{"formula": "CaAu2AlS4", "sg": "I-42m", "xc": "DFT (PBEsol)", "formation enthalpy [eV per atom]": -0.83}
{"formula": "defect chalcopyrite CdAl2Se4", "sg": "I-4", "experiment": "volume = 25.20 Å³/atom (diffraction)", "xc": "Hartree-Fock", "V/N [Å^3/atom]": 28.4}
{"formula": "Sr2ScPO6", "sg": "Fm-3m", "xc": "hybrid DFT (HSE06)", "calculated band gap [eV]": 5.64}
{"formula": "Ba4SeS2Te", "sg": "Pmmm", "case": "+1.5% uniaxial strain along [001]", "xc": "r²SCAN0+SOC", "calculated lowest direct bandgap [eV]": 3.333}
{"formula": "trigonal BaIrSiO₆", "sg": "No. 149", "case": "under uniaxial strain of +2% in the [112̄0] direction", "xc": "SevenNet-l3i5 (machine-learned potential)", "wavenumber of the lowest-lying optical phonon at the Brillouin zone centre (negative if imaginary) [cm-1]": 82.93}
{"formula": "tetragonal Ga₂SiTe", "sg": "No. 122", "case": "under uniaxial strain of -2% in the [001] direction", "xc": "PET-OMAD-S (machine-learned potential)", "V/N [Å^3/atom]": 25.2}
{"formula": "triclinic MnSnF₆", "sg": "No. 2", "xc": "DFT (PBEsol)", "total magnetic moment per atom [μB per atom]": 0.00}
{"formula": "tetragonal KCuO", "sg": "No. 139", "case": "-3% (001) biaxial strain", "experiment": "unstrained KCuO (I4/mmm): volume = 19.82 Å³/atom (diffraction)", "xc": "hybrid DFT (HSE06)", "V/N [Å^3/atom]": 19.2}
{"formula": "monoclinic Mg₂CdSc₆In₃", "sg": "No. 12", "case": "-1.2% (100) biaxial strain", "xc": "AM05", "density of states N(E) averaged over approximately EF ± 0.4 eV [states/eV per atom]": 0.921}
{"formula": "AgSb", "sg": "Amm2", "xc": "DFT (LDA)", "calculated band gap [eV]": 0.00}
{"formula": "rhombohedral Cd₅Se₄Te", "sg": "No. 160", "xc": "PET-OMat-S (machine-learned potential)", "remark": "without LO-TO splitting", "highest-frequency Γ mode without LO–TO splitting [cm-1]": 184}
{"formula": "rhombohedral ZnGeS₂", "sg": "No. 160", "case": "using the ZnGeSe₂ cell parameters", "xc": "DFT (LDA)", "calculated lowest direct bandgap [eV]": 1.450}
{"formula": "Ga2B2As3Sb", "sg": "R3m", "case": "on the lattice of Ga2B2P3Sb", "xc": "DFT (PBEsol)", "calculated lowest direct bandgap [eV]": 0.200}
{"formula": "rhombohedral PdPt₂Sb₂", "sg": "No. 166", "case": "under uniaxial strain of -1% in the [11̄00] direction", "xc": "optB86b-vdW", "density of states N(E) averaged over approximately EF ± 0.2 eV [states/eV per atom]": 0.372}
{"formula": "orthorhombic Ag₄Al", "sg": "No. 71", "case": "at 15 GPa", "xc": "DFT (PBEsol)", "V/N [Å^3/atom]": 14.8}
{"formula": "rhombohedral VPbO₂", "sg": "No. 166", "xc": "DFT (PBEsol)", "V/N [Å^3/atom]": 14.2}
{"formula": "monoclinic Ba₂SrMgZn₂Se₆", "sg": "No. 12", "xc": "DFT (PBEsol)", "calculated band gap [eV]": 1.85}
{"formula": "w-BAs", "xc": "RPA@r²SCAN", "total energy per atom referenced to the zinc-blende (B3) structure [meV per atom]": 11.92}
{"formula": "InGa2AlAs2P2", "sg": "P2", "xc": "LDA (VWN)", "remark": "doubtful: it includes the strain energy of another functional's geometry", "ΔH_mix relative to InGa₂AlP₄ (P4̄2m) and InGa₂AlAs₄ (P4̄2m) [meV per atom]": 6.453}
{"formula": "monoclinic MgHfO₃", "sg": "No. 12", "xc": "HSE06+BSE", "refractive index n at 589 nm with electron-hole interaction": 2.035}
{"formula": "WRuCo2", "sg": "P4/mmm", "xc": "PET-OMat-S (machine-learned potential)", "formation enthalpy [eV per atom]": -0.03}
{"formula": "hexagonal SiC", "sg": "No. 187", "experiment": "SiC (phase not stated): band gap = 3.05 eV (one of several polytypes)", "xc": "hybrid DFT (HSE06)", "calculated band gap [eV]": 2.63}
{"formula": "AlB2-type CrB2", "sg": "P6/mmm", "xc": "hybrid DFT (HSE06)", "remark": "without LO-TO splitting", "highest-frequency Γ mode without LO–TO splitting [cm-1]": 930}
{"formula": "monoclinic Hg₂Sn₂BiAs₃", "sg": "No. 5", "xc": "PET-OMAD-S (machine-learned potential)", "GH [GPa]": 14.13, "Young's modulus E in the Hill approximation [GPa]": 37.06, "highest phonon frequency at q = 0 for the cell used in the calculation [cm-1]": 208.8, "ΔH_mix relative to HgSnAs₂ (I4̄2d) and HgSnBi₂ (I4̄2d) [meV per atom]": 11.34, "ν_VRH": 0.311, "isotropic aggregate VP [km s⁻¹]": 2.611}